{"compound": "AgMgRhH6", "space_group": "F-43m", "method": "GGA-PBEsol", "elastic constant C44 [GPa]": 18.44, "Poisson's ratio (Hill average)": 0.387, "longitudinal speed of sound in a polycrystal [km/s]": 4.402, "transverse speed of sound in a polycrystal [km/s]": 1.892, "elastic Debye temperature [K]": 314.7}
{"compound": "scandium aluminate", "space_group": "Pmc2₁, #26", "method": "r²SCAN", "hole mass (harmonic mean over directions) [m_e]": 1.023}
{"compound": "GaFe₇", "space_group": "I4/mmm, #139", "method": "GGA-PBEsol", "bulk modulus [GPa]": 152}
{"compound": "AuCrZr₂", "space_group": "Fm3̄m, #225", "system": "in the unit cell of Zr₂MoAu", "method": "MS-B86bl", "density of states within about 0.2 eV of the Fermi level [states/eV per atom]": 0.934, "mean Fermi velocity [10⁵ m/s]": 3.408, "spin polarisation near the Fermi level [%]": -14.37, "largest spin moment on one atom [μB]": 3.170}
{"compound": "NbB₄", "space_group": "P6₃/mmc, #194", "method": "SCAN", "density of states within about 0.2 eV of the Fermi level [states/eV per atom]": 0.264}
{"compound": "lutetium nickel borocarbide", "space_group": "I4/mmm, #139", "system": "uniaxially strained by +1.5% along [001]", "method": "r²SCAN", "density of states within about 0.2 eV of the Fermi level [states/eV per atom]": 0.488, "Drude plasma energy (mean over directions) [eV]": 4.815, "Drude plasma energy (in the basal plane) [eV]": 4.819, "Drude plasma energy (along c) [eV]": 4.807, "resistivity times mean free path, ρλ (mean over directions) [10⁻¹⁶ Ω m²]": 9.525, "resistivity times mean free path, ρλ (in the basal plane) [10⁻¹⁶ Ω m²]": 9.712, "experimental value": "LuNi2B2C (I4/mmm): plasma energy 3.3 eV (in the basal plane, at room temperature, by infrared reflectance, on a single crystal); unstrained LuNi2B2C (I4/mmm): plasma energy 4 eV (single crystal)"}
{"compound": "ordered CaS₀.₅Te₀.₅", "space_group": "P4/mmm, #123", "method": "GGA-PBEsol", "lowest optical phonon at the zone centre (negative if imaginary) [cm⁻¹]": 67.08}
{"compound": "L10 PdMn", "system": "uniaxially strained by -2.25% along [110]", "method": "r²SCAN+SOC", "density of states within about 0.4 eV of the Fermi level [states/eV per atom]": 0.446, "largest spin moment on one atom [μB]": 4.162, "largest orbital moment on one atom, in size [μB]": 0.005, "experimental value": "unstrained PdMn (CuAuI type, P4/mmm): ordered moment 4.4 μB (for Mn, 298 K, neutron diffraction)"}